Calculated properties

We ran GGA-PBEsol on Ti3WSi4 (space group Pm) and found that its theoretical electronic band gap is 0.00 eV.

When MgZn3Te4 (space group Amm2) (+0.75% biaxial strain in the (001) plane) is calculated with mBJ, the theoretical electronic band gap is 2.34 eV. Experiment gives unstrained MgZn3Te4 (alloy, F-43m) a band gap of 2.4 eV (UV-vis-NIR transmittance).

When the tin zirconium hafnium oxide Sn2ZrHfO6 (space group R3m) is calculated with PBE0, the theoretical electronic band gap is 4.37 eV.

We ran PBE+D3(BJ) on Mo2Se3Te (space group Pmn21) and found that its theoretical electronic band gap is 0.71 eV. As measured, Mo2Se3Te (alloy, P63/mmc) has an optical gap of 1.42 eV (1 layer, photoluminescence peak).

We ran GGA-PBE on rutile GeO2 (space group P42/mnm) (sheared by +1.5% between the [110] and [001] axes) and found that its theoretical electronic band gap is 1.24 eV. Experiment gives unstrained GeO2 (rutile, P42/mnm) a band gap of 4.68 eV (10 K, optical absorption).

We ran HSE06 hybrid DFT on the bismuth lead niobium oxide BiPb2NbO6 (space group P4/mmm) and found that its theoretical electronic band gap is 0.00 eV.

When ZrSiO4 (space group R-3m) is calculated with mBJ, the theoretical electronic band gap is 2.75 eV. Measurements on ZrSiO4 (I41/amd) find a band gap of 7.1 eV (estimate from synchrotron-excited luminescence spectra).

When Ta2O5 (space group Cmmm) (+0.75% biaxial strain in the (001) plane) is calculated with r²SCAN0, the theoretical electronic band gap is 4.64 eV. Experimentally, unstrained Ta2O5 (phase not stated) has a band gap of 3.9 eV.